DFT results

At the r²SCAN0 level, HfSiC2 (space group R3m) shows a calculated minimum direct energy gap of 2.984 eV. According to GW (G0W0@LDA), PbTiO3 (space group Pm-3m) (cell parameters taken from PbSnO3) has a calculated minimum direct energy gap of 2.732 eV. At the GW (G0W0@PBE) level, ordered Hf0.5Ti0.5S2 (space group P-3m1) (under biaxial strain of +2% in the (0001) plane, other dimensions fixed) shows a calculated minimum direct energy gap of 1.518 eV. At the HSE06 level, ZrSnS4 (space group P-3m1) (cell parameters taken from TiSnS4) shows a calculated minimum direct energy gap of 2.031 eV. According to vdW-DF-C09, ordered Zr0.5Ti0.5O2 (space group Cmmm) (biaxial ε_∥ = -0.5%, (001) plane) has a calculated minimum direct energy gap of 2.246 eV. Measurements on unstrained Zr0.5Ti0.5O2 (alloy, Pbcn) find a band gap of 3.65 eV (diffuse reflectance at room temperature). According to vdW-DF-C09, BN (space group P-6m2) has a calculated minimum direct energy gap of 4.194 eV. Experiment gives BN (hexagonal (layered), P63/mmc) a smallest direct gap of 6.42 eV (film, 300 K, photocurrent excitation spectroscopy). At the WC level, a 2D sheet of GeS (in-plane strain: -1.2%, biaxial) shows a calculated minimum direct energy gap of 1.333 eV. According to PBE0, cubic CsGeI3 (space group Pm-3m) has a calculated minimum direct energy gap of 1.584 eV. In experiments on CsGeI3 (R3m), the band gap is 1.6 eV. At the HSE06@PBE level, low quartz (SiO2) shows a calculated minimum direct energy gap of 8.025 eV. In experiments on SiO2 (P42/mnm), the optical gap is 8.75 eV (single crystal, 290 K, optical absorption threshold). According to GW (G0W0@PBE), PbF2 (space group Fm-3m) (-2.4% biaxial strain in the (001) plane) has a calculated minimum direct energy gap of 6.429 eV. Measurements on unstrained PbF2 (cubic, Fm-3m) find a band gap of 5.0 eV. According to HSE06@PBE, NaLuS2 (space group R-3m) (+3% strain applied along the [1-100] axis) has a calculated minimum direct energy gap of 4.363 eV. At the RPBE level, ordered Ge1.5Si1.5N4 (space group R3) shows a calculated minimum direct energy gap of 2.979 eV. According to HSE06, GeSi2 (space group P3m1) has a calculated minimum direct energy gap of 1.788 eV. At the GW (G0W0@PBE) level, ordered SnS1.5Se0.5 (space group P3m1) (+2.25% shear deformation between [11-20] and [1-100]) shows a calculated minimum direct energy gap of 1.683 eV. According to LDA, cubic SrTiO3 (-4.5% strain applied along the [111] axis) has a calculated minimum direct energy gap of 1.790 eV. In the lab, unstrained SrTiO3 (cubic perovskite, Pm-3m) shows a smallest direct gap of 3.75 eV. At the BLYP level, Cu2CdWO4 (space group I4mm) shows a calculated minimum direct energy gap of 0.621 eV. At the rVV10 level, SnZnS2 (space group P-6m2) shows a calculated minimum direct energy gap of 0.684 eV. At the GLLB-SC level, SnGe2SeTe2 (space group Cm) shows a calculated minimum direct energy gap of 0.676 eV. According to HSE06@PBE, vacancy-ordered double perovskite Rb2SnBr6 (P = 1 GPa) has a calculated minimum direct energy gap of 2.016 eV. At the LDA level, a 2D sheet of MoS2 shows a calculated minimum direct energy gap of 1.866 eV. According to PBEsol, ordered InTe0.5Se0.5 (space group Cm) (remark: doubtful: the gap is so narrow that the bands may be crossed or inverted) has a calculated minimum direct energy gap of 0.142 eV. According to GW (G0W0@PBE), LiF (biaxial ε_∥ = -0.5%, (001) plane) has a calculated minimum direct energy gap of 13.35 eV. When unstrained LiF (Fm-3m) is measured, the band gap is 13.7 eV (single crystal, optical absorption). At the LAK level, AlN (P = 10 GPa) shows a calculated minimum direct energy gap of 5.762 eV. Measurements on AlN (P63mc) at ambient pressure find a band gap of 6.0 eV (direct). At the PBE level, Ge3Hf3N8 (space group P-6) (-3% biaxial strain in the (0001) plane) shows a calculated minimum direct energy gap of 1.377 eV.